According to rVV10, SnGeTe$_4$ (space group P-3m1) has a lowest optical phonon frequency at Γ (imaginary shown as negative) of 40.18 1/cm.
According to GW (G0W0@PBE), 4H-SiC (initial space group P63mc, form 1) has a calculated bandgap energy of 3.12 eV. As measured, SiC (P63mc) has a band gap of 3.2 eV (4H, scanning tunnelling spectroscopy).
According to r²SCAN, Fe$_4$Ta$_2$O$_9$ (space group P1) has a magnetization M of 0.00 μ_B/atom.
According to DFT-LDA, LiAlS2 (space group P3m1) (remark: doubtful) has a hole effective mass (harmonic mean over directions) of 0.890 m0.
According to DFT-LDA, In$_3$P$_2$Sb (space group P3m1) (remark: doubtful: the k-mesh, or the interpolation on it, may be too coarse) has a G$_{VRH}$ of 20.72 GPa, a polycrystalline Young's modulus (Hill) of 55.71 GPa, an elastic tensor component C$_{11}$ of 87.32 GPa, an elastic tensor component C$_{12}$ of 54.52 GPa, a Poisson's ratio (Hill) of 0.344 and a Vickers hardness predicted by an empirical model of 3.129 GPa.
According to r²SCAN, BaPdZnAs2 (space group C2/m) (+2.4% biaxial strain in the (001) plane) has a DOS within ~0.2 eV of E$_F$ of 0.467 states/eV per atom.
According to MACE-MPA-0 (machine-learned potential), BaSr$_2$Ru$_3$O$_9$ (space group P4/mmm) ((100) in-plane biaxial strain of +0.8%) has an average volume per atom of 13.0 A^3/atom.
At the r²SCAN level, Ag$_2$Cu$_2$Al (space group Immm) (+2.4% (100) biaxial strain, out-of-plane dimension fixed) shows a DOS within ~0.2 eV of E$_F$ of 0.266 states/eV per atom and a ⟨σ$_∥$⟩ (tension positive) of 5.580 GPa.
At the PET-OMAD-S (machine-learned potential) level, Ba$_2$LaTaO$_6$ (space group R-3) shows a lowest optical phonon frequency at Γ (imaginary shown as negative) of 78.22 1/cm.
At the GGA-PBEsol level, In$_2$BSb$_3$ (space group P-3m1) shows a DOS within ~0.2 eV of E$_F$ of 0.441 states/eV per atom.
According to GGA-PBE, InAlPAs (space group P3m1) (+3% uniaxial strain parallel to [11-20]) has a calculated bandgap energy of 0.50 eV.
At the non-SCC DFTB+LJ (tight binding) level, a sheet of MoS2 (-1.2% biaxial strain in its plane) shows an electron band mass of 0.61 m0.
According to MACE-MPA-0 (machine-learned potential), zinc-blende GaAs (space group F-43m) (+4.5% uniaxial strain along [110], other dimensions held) has a strain-induced change in total energy of 15.37 meV atom⁻¹ and a stress along the uniaxial loading direction (positive for tension) of 4.331 GPa.
According to LAK, SiGe (space group Cm) has a calculated bandgap energy of 1.09 eV. Experiment gives Si0.5Ge0.5 (alloy, amorphous) an optical gap of 1.43 eV (film, hydrogenated a-Si,Ge:H, about 50 at.% Ge, magnetron sputtered, Tauc plot).
According to GGA-PBEsol, GeHfO$_3$ (space group Pm-3m) has a heat of formation of -2.21 eV atom⁻¹.
According to r²SCAN, Cu$_2$AlGaO$_4$ (space group P-3m1) has an electron band mass of 0.57 m0.
At the optB86b-vdW level, Zn$_2$PbSn (space group Pm) ((001) in-plane biaxial strain of +2%) shows a DOS within ~0.2 eV of E$_F$ of 0.404 states/eV per atom, an avg. Fermi velocity v$_F$ of 10.86 10⁵ m/s, a strain-induced change in total energy of 4.034 meV atom⁻¹ and a ⟨σ$_∥$⟩ (tension positive) of 1.301 GPa.
At the GGA-PBE level, In$_3$Al$_2$As$_2$Sb$_3$ (space group R3m) shows an average volume per atom of 31.1 A^3/atom.
At the GGA-PBE level, BaSrRu$_2$O$_6$ (space group Imm2) ((001) in-plane biaxial strain of +0.5%) shows an average volume per atom of 13.0 A^3/atom.
According to GGA-PBE, HfNbZrTiO8 (space group I-4) (+3.6% biaxial strain in the (001) plane, other dimensions held) has a magnetization M of 0.04 μ_B/atom.
At the GGA-PBEsol level, Ga$_4$SeS$_3$ (space group Pm) shows an average volume per atom of 22.8 A^3/atom.
At the PET-OMat-S (machine-learned potential) level, Hf$_2$Ge$_2$PI (space group P4mm) (cell parameters taken from Hf$_2$Si$_2$PI) shows an elastic tensor component C$_{44}$ of 54.62 GPa.
At the GGA-PBEsol level, NiZnGe2 (space group P-3m1) shows an incompressibility of 101 GPa.
At the GGA-PBE level, LiAlTe$_2$ (space group R3m) shows an average volume per atom of 30.5 A^3/atom.
According to PET-OMat-S (machine-learned potential), ZrNbF$_6$ (space group Fm-3m) ((001) in-plane biaxial strain of -1.5%) has an average volume per atom of 18.7 A^3/atom.
At the DFT-LDA level, MoSeTe (space group P-6m2) (+2.25% (0001) biaxial strain, out-of-plane dimension fixed) (remark: doubtful: the gap is so narrow that the bands may be inverted) shows a hole effective mass (harmonic mean over directions) of 0.730 m0.
According to r2SCAN+rVV10, CuGaO$_2$ (space group Cmc2$_1$) ((010) in-plane biaxial strain of +4.5%) has a DOS within ~0.2 eV of E$_F$ of 0.346 states/eV per atom.
According to r²SCAN, Zr$_2$NbCN$_2$ (space group Pm) has an average volume per atom of 12.8 A^3/atom.
At the AM05 level, Cu2NiSn (space group Fm-3m) shows a calculated bandgap energy of 0.00 eV.
At the GGA-PBEsol level, Pt$_2$GeSi (space group P2$_1$/m) shows a crystal density of 13.07 g/cm^3, a mean nearest-neighbor separation of 2.445 Å, an a-axis lattice constant of 5.663 Å, a lattice constant b of 3.645 Å, a unit-cell edge length c of 6.043 Å and a β (conventional cell) of 90.28 deg.
At the TPSS level, SnGeO$_4$ (space group Cmmm) ((001) in-plane biaxial strain of +1%) shows a strain-induced change in total energy of 1.947 meV atom⁻¹ and a ⟨σ$_∥$⟩ (tension positive) of 3.143 GPa.
At the SCAN level, Ti$_2$NbC$_2$N (space group I4mm) (cell parameters taken from Ti$_2$VC$_2$N) shows a calculated bandgap energy of 0.00 eV.